DFT results

## Tl2As2TiS6 (P-3), (10-10) surface, 5.7 Å film
MACE-MPA-0 (machine-learned potential) results
surface energy: 0.2 J/m2

## tetragonal In1 N4 Sc3 (#123)
PBEsol results
cell parameter a: 3.191 Å
unit cell dimension c: 9.088 Å

## orthorhombic Al1 Ga2 N3 (#44), substitutional mercury on the gallium site (Hg_{Ga}), 1 out of 10
optB88-vdW results
total magnetic moment per cell: 0.953 Bohr magnetons
maximum spin magnetic moment on a single atom: 0.140 Bohr magnetons

## tetragonal Cu2 Ga1 Mn1 Te4 (#82), substitutional germanium on the gallium site (Ge_{Ga}), 1 out of 4
PBE results
D(E) averaged from about 0.4 eV below to about 0.4 eV above E_F: 0.291 states/eV per atom
spin polarisation near the Fermi level: 61.45 %
total magnetic moment per cell: 16.92 Bohr magnetons
maximum spin magnetic moment on a single atom: 3.867 Bohr magnetons

## 3C-carborundum (110) surface, 7.7 Å thick hydrogen-passivated film
PBE results
conduction band minimum below the vacuum level: 3.0 eV

## orthorhombic Ge2 Ni1 Pt1 (100) surface (#31), 3.6 Å thick
r²SCAN results
D(E) averaged from about 0.4 eV below to about 0.4 eV above E_F: 0.483 states/eV per atom

## orthorhombic Al2 Cu1 (010) surface (#63), 17.5 Å thick
PBEsol results
average nearest-neighbor distance ⟨d_NN⟩: 2.637 Å
vertical distance between the film's topmost and bottommost nuclei: 15.98 Å
minimum interatomic distance: 2.526 Å

## SnSi7C8 (F-43m)
MACE-MPA-0 (machine-learned potential) results
ΔH_f: -0.1 eV atom⁻¹

## cubic Ba2 O6 Ti1 Zr1 (#225), substitutional vanadium on the zirconium site, 1 out of 4
LDA+U results
total magnetic moment per cell: 1 Bohr magnetons
maximum spin magnetic moment on a single atom: 0.906 Bohr magnetons

## chromium(III) bromide, atomically thin sheet
PW91 results
net spin moment: 0.8 μ_B/atom

## hcp Co (P63/mmc), (0001) surface, 14.1 Å film
PW91 results
remark: doubtful: it includes the strain energy of another functional's geometry
surface energy: 2.1 J/m2
experiment: Co (β (HCP), P63/mmc): mean surface energy 2.1 J/m²

## monoclinic Mg3 O8 Zn5 (#8), neutral antisite magnesium on the zinc sublattice (Mg_{Zn}) (site 2 of 4), 32-atom supercell, elemental reference states
PBE results
ΔE_f: -2.4 eV

## cubic C4 Si3 Sn1 (#215), substitutional phosphorus on the tin site (P_{Sn}), 1 out of 4
revPBE results
remark: doubtful
total magnetic moment per cell: 0.390 Bohr magnetons
maximum spin magnetic moment on a single atom: 0.008 Bohr magnetons

## trigonal As1 In3 P2 (11-20) surface (#156), 4.2 Å thick
HSE06@PBE results
ionization potential: 5.7 eV

## monoclinic Al8 Co3 (100) surface (#12), 8.0 Å thick
PBE results
work function Φ: 4.0 eV

## Ta2O5 (Cmmm)
PBE results
volume per atom: 14 Å³ per atom
experiment: Ta2O5 (Pmmm): volume 12.73 Å³/atom (diffraction)